Calculated properties

AlNb2Ru3 [P4/mmm]
functional: r²SCAN
atomic volume: 15.0 A^3/atom

VNb [Fd-3m], in the TaNb lattice
functional: r²SCAN
remark: doubtful
net magnetic moment μ: 0.76 μ_B/atom

Mg2SiO4 [Cmc21]
functional: SevenNet-0+D3(BJ) (machine-learned potential)
atomic volume: 8.6 A^3/atom
observed: Mg2SiO4 (Pnma): volume = 10.34 Å³/atom (diffraction)

CsRb3Sr2Ca2As4 [Fmm2]
functional: r²SCAN
conduction-band effective mass: 0.25 m0

Pd [Fm-3m], +3.6% uniaxial strain along [110], other dimensions held
functional: PBEsol
bulk resistivity at room temperature: 9.0 μΩ-cm
observed: unstrained Pd (Fm-3m): resistivity = 10.54 μΩ cm (293 K)

CdZnS2 [P-4m2]
functional: PET-OMat-S (machine-learned potential)
atomic volume: 23.0 A^3/atom

YHOSe [P21/m]
functional: HSE06
shortest Se–X distance (X in the first shell): 2.801 Å
largest Se–ligand distance in the first coordination shell: 2.935 Å

CdZn5STe2Se3 [Cm]
functional: PBEsol
vL (polycrystal): 4.056 km/s
polycrystalline shear wave velocity: 2.092 km/s
Debye temperature (elastic): 240.2 K

Ga3AlN4 [R3m]
functional: revPBE0
theoretical smallest direct gap: 4.173 eV
observed: Ga3AlN4 (alloy, P63mc): band gap = 3.95 eV (film, 106 nm, 300 K, spectroscopic ellipsometry)

Hf2ZrGa3Al6 [Fmmm], pressure: 4 GPa
functional: PET-OMat-S (machine-learned potential)
remark: without LO-TO splitting
highest phonon wavenumber at q = 0 (without LO–TO splitting): 339 1/cm

AgAlTe2 [I-42d], -1.6% biaxial strain in the (110) plane
functional: PBEsol
frequency of the lowest Γ-point optical mode (negative values denote imaginary frequencies): 28.40 1/cm

Zn8Al [I4/mmm]
functional: r²SCAN
density ρ: 6.968 g/cm^3
mean NN distance: 2.727 Å
lattice parameter a: 8.232 Å
unit cell dimension c: 3.869 Å
average distance from the Zn site to its 12 nearest neighbors: 2.740 Å